First-principles data

[PET-OMAD-S (machine-learned potential)] HfNb3Mo2N6 (space group P3m1): energy of formation = -1.09 eV per atom
[HSE06] Ba3MgN2O (space group P4/mmm): elastic Debye temperature = 263.4 K
[r²SCAN] NiAu2AgIn (space group P3m1): lowest optical phonon at the zone centre (negative if imaginary) = 62.61 cm⁻¹
[r²SCAN] K2CaSn2S4 (space group C2/m), +3.6% biaxial strain in the (100) plane, other dimensions held: energy relative to the unstrained cell = 11.65 meV/atom, mean in-plane stress, positive in tension = 1.565 GPa
[r²SCAN] Ag4TiTe3S (space group Cm): computed band gap = 1.15 eV
[r²SCAN] LaRhGe3 (space group I4mm): energy of formation = -0.80 eV per atom
[LDA] SrAgSCl (space group P4/nmm), -1.2% uniaxial strain along [001]: computed band gap = 1.07 eV
[PBEsol] BaAg2SiTe4 (space group I222): lowest optical phonon at the zone centre (negative if imaginary) = 12.99 cm⁻¹
[PBEsol] HfAu2 (space group I4/mmm): elastic constant C13 = 137.4 GPa, elastic constant C33 = 313.0 GPa, elastic constant C44 = 70.99 GPa, Poisson's ratio (Hill average) = 0.397
[PBEsol+SOC] Mn2FeGa (space group F-43m): density of states within about 0.2 eV of the Fermi level = 1.429 states/eV per atom, largest spin moment on one atom = 2.630 μB, largest orbital moment on one atom, in size = 0.063 μB
[GW (G0W0@r2SCAN)] TiSiO4 (space group Pmc21): computed smallest direct gap = 4.968 eV
[PET-OMat-S (machine-learned potential)] InMoO4F (space group C2/m), +3% uniaxial strain along [001]: volume = 18.2 Å³ per atom
[LDA] MoNi4 (space group I4/m): density of states within about 0.2 eV of the Fermi level = 0.986 states/eV per atom
[BEEF-vdW] Ni2CuAl (space group I-4m2): volume = 11.9 Å³ per atom
[r²SCAN] L10 MnRh (space group P4/mmm): density = 9.484 g/cm³, mean distance to the nearest neighbour = 2.618 Å, lattice constant a = 3.022 Å, lattice constant c = 3.026 Å, mean distance from the Mn site to its 12 nearest neighbours = 2.753 Å [experimental value: a = 2.779, c = 3.56 Å (diffraction)]
[PBEsol] K2In2As2O (space group C2/m): mean electron mass = 0.13 electron masses
[AM05] Lu2Ga (space group I4/mmm): density of states within about 0.2 eV of the Fermi level = 0.716 states/eV per atom, mean Fermi velocity = 3.319 10⁵ m/s
[r2SCAN+SOC] TiTaNb4N6 (space group P-6m2): energy of formation = -1.39 eV per atom
[PBEsol] Ni2AgZn (space group P4/mmm): elastic constant C13 = 163.3 GPa, elastic constant C33 = 172.2 GPa, elastic constant C44 = 109.4 GPa, Poisson's ratio (Hill average) = 0.376, longitudinal speed of sound in a polycrystal = 4.829 km/s, transverse speed of sound in a polycrystal = 2.150 km/s
[PBEsol] InAl2SbAs2 (space group Immm): density = 5.676 g/cm³, mean distance to the nearest neighbour = 2.626 Å, lattice constant a = 3.803 Å, lattice constant b = 5.613 Å, lattice constant c = 12.07 Å, mean distance from the Sb site to its 6 nearest neighbours = 2.885 Å
[HSE06+BSE] CaMg5Se6 (space group C2/m), at 4 GPa: refractive index at 589 nm with excitons = 2.665
[evGW@r2SCAN] RbBaAs (space group P63/mmc): computed smallest direct gap = 1.714 eV
[r²SCAN] ordered Mg0.25Zn0.75S (space group P-43m), on the lattice of Zn3CdS4: mean electronic relative permittivity = 4.966, long-wavelength refractive index (mean over directions) = 2.228, birefringence (extraordinary less ordinary index) = 0.000
[evGW@r2SCAN] Ca2NH (space group R-3m): computed smallest direct gap = 3.740 eV